Simulation summary

LaAlO [P4/nmm], -1% isotropic strain within the (001) plane by DFT-r2SCAN → unit-cell parameter a 3.954 Å, lattice constant c 8.535 Å, ρ_calc 4.528 g/cm3, average nearest-neighbour interatomic distance 2.541 Å, distance from aluminum to the closest atom in its first coordination shell 2.935 Å, maximum distance from Al to its first-shell neighbors 2.935 Å
RuNi3Cu3Al [R3m] by DFT-r2SCAN → unit-cell parameter a 4.041 Å, lattice constant c 19.70 Å, ρ_calc 8.843 g/cm3, average nearest-neighbour interatomic distance 2.430 Å
thortveitite-type indium disilicate, -3% isotropic strain within the (010) plane by DFT-HSE06 → unit-cell parameter a 6.439 Å, unit-cell parameter b 8.942 Å, lattice constant c 4.576 Å, ρ_calc 5.144 g/cm3, average nearest-neighbour interatomic distance 1.707 Å, distance from silicon to the closest atom in its first coordination shell 1.594 Å [experimental value: In2Si2O7 (C2/m): a = 6.626, b = 8.604, c = 4.707 Å (single crystal, 300 K, single-crystal X-ray diffraction, on the paper's own axes); unstrained In2Si2O7 (C2/m): density 5.112 g/cm³]
Fe3Co4Pd [Pm], +1.5% biaxial strain in the (001) plane by DFT-PBEsol → unit-cell parameter a 5.754 Å, unit-cell parameter b 2.818 Å, lattice constant c 5.656 Å, ρ_calc 9.227 g/cm3, average nearest-neighbour interatomic distance 2.410 Å, distance from palladium to the closest atom in its first coordination shell 2.539 Å
GeSiC2 [R3m], under 3 GPa pressure by r²SCAN+rVV10 → unit-cell parameter a 2.886 Å, lattice constant c 38.66 Å, ρ_calc 4.458 g/cm3, average nearest-neighbour interatomic distance 1.832 Å, distance from carbon to the closest atom in its first coordination shell 1.498 Å, maximum distance from C to its first-shell neighbors 1.871 Å
carbon dioxide [Pa-3] by HSE06+D3 → unit-cell parameter a 5.663 Å, ρ_calc 1.609 g/cm3, average nearest-neighbour interatomic distance 1.162 Å, distance from oxygen to the closest atom in its first coordination shell 1.162 Å, maximum distance from O to its first-shell neighbors 1.162 Å [experimental value: a = 5.57 Å (cP12), density 1.56 g/cm³ (solid, solid)]
O1-nickel dioxide by r²SCAN+D3(BJ) → unit-cell parameter a 2.780 Å, lattice constant c 4.350 Å, ρ_calc 5.171 g/cm3, average nearest-neighbour interatomic distance 1.861 Å
Ca3Hf2Se7 [I4/mmm] by DFT-r2SCAN → unit-cell parameter a 5.147 Å, lattice constant c 24.82 Å, ρ_calc 5.203 g/cm3, average nearest-neighbour interatomic distance 2.696 Å
Ag7Pb3 [C2/m], under 7.5 GPa pressure by DFT-r2SCAN → unit-cell parameter a 15.41 Å, unit-cell parameter b 4.198 Å, lattice constant c 6.060 Å, ρ_calc 11.96 g/cm3, average nearest-neighbour interatomic distance 2.928 Å, distance from silver to the closest atom in its first coordination shell 2.922 Å
C14H8AuP6O2 [P-1], under 3 GPa pressure by rVV10 → unit-cell parameter a 4.539 Å, unit-cell parameter b 6.374 Å, lattice constant c 13.16 Å, ρ_calc 2.776 g/cm3, average nearest-neighbour interatomic distance 1.314 Å
InGa3Te2Se2 [Cm], -1% uniaxial strain parallel to [010] by HSE06+D3 → unit-cell parameter a 17.29 Å, unit-cell parameter b 3.939 Å, lattice constant c 6.913 Å, ρ_calc 5.255 g/cm3, average nearest-neighbour interatomic distance 2.543 Å, distance from gallium to the closest atom in its first coordination shell 2.479 Å
CaAu2Se4 [I4_1/a], under 1 GPa pressure by DFT-r2SCAN → unit-cell parameter a 7.295 Å, lattice constant c 12.54 Å, ρ_calc 7.462 g/cm3, average nearest-neighbour interatomic distance 2.554 Å, mean distance between the gold site and the 4 closest atoms 2.487 Å